First-principles data

Crystal, Symmetry, System, Functional, Remark, Result, measured
chalcopyrite MgSiP2, No. 122, "point defect Co_Mg, on 1 of 16 sublattice sites", HSE, -, calculated widest gap near the Fermi level 1.892 eV; calculated gap between filled and empty levels 1.892 eV; net spin moment of the cell 3 μB; largest spin moment on one atom 2.522 μB, "undoped MgSiP2 (chalcopyrite, I-42d): band gap 2.34 eV (UV-vis-NIR transmittance)"
Mg3MoO6, No. 148, "point defect W_Mo (site 1 of 2), on 1 of 4 sublattice sites", r²SCAN0, -, calculated widest gap near the Fermi level 4.938 eV; calculated gap between filled and empty levels 4.938 eV, -
Cd2ZnTe3, No. 1, -, HSE, -, calculated widest gap near the Fermi level 1.686 eV; calculated gap between filled and empty levels 1.686 eV, -
alpha-quartz GeO2, P3121, -, HSEsol, -, calculated widest gap near the Fermi level 5.373 eV; calculated gap between filled and empty levels 5.373 eV, "band gap 6.6 eV (hexagonal, quartz type)"
KYSiS4, P21, "Bi substituting for Si, 1 in 4", HSE, -, calculated widest gap near the Fermi level 1.793 eV; calculated gap between filled and empty levels 1.082 eV; net spin moment of the cell 1 μB; largest spin moment on one atom 0.252 μB, -
Sr2Cu2HfSe5, No. 12, -, GW (G0W0 from r²SCAN), -, calculated widest gap near the Fermi level 0.752 eV; calculated gap between filled and empty levels 0.752 eV, -
LaBiAl2O6, No. 146, -, HSE, -, calculated widest gap near the Fermi level 4.607 eV; calculated gap between filled and empty levels 4.607 eV, -
Cs8SeCl5Br2, No. 10, widely separated impurity pair, HSE, -, calculated widest gap near the Fermi level 2.669 eV; calculated gap between filled and empty levels 1.589 eV; net spin moment of the cell 2 μB; largest spin moment on one atom 0.876 μB; interaction energy of the pair (negative for attraction) -0.001 eV, -
NaMg2AlS4, I-42m, "neutral Na vacancy, 64-atom cell", HSE, -, calculated widest gap near the Fermi level 3.906 eV; net spin moment of the cell 1 μB; largest spin moment on one atom 0.144 μB, -
Ac2CoSnO6, C2/m, "neutral Ac vacancy, 30-atom cell", CAM-B3LYP, not the ground state, calculated widest gap near the Fermi level 5.415 eV; calculated gap between filled and empty levels 5.415 eV; net spin moment of the cell 12 μB; largest spin moment on one atom 3.169 μB, -
In6TeS3Se2, No. 156, "point defect As_S (site 2 of 3), on 1 of 9 sublattice sites", vdW-DF-cx, -, calculated widest gap near the Fermi level 0.206 eV; calculated gap between filled and empty levels 0.000 eV, -
HfSn3S6Se2, C2/m, "neutral S vacancy (next to 3 Sn), 24-atom cell", HSE, -, calculated widest gap near the Fermi level 0.374 eV; calculated gap between filled and empty levels 0.374 eV, -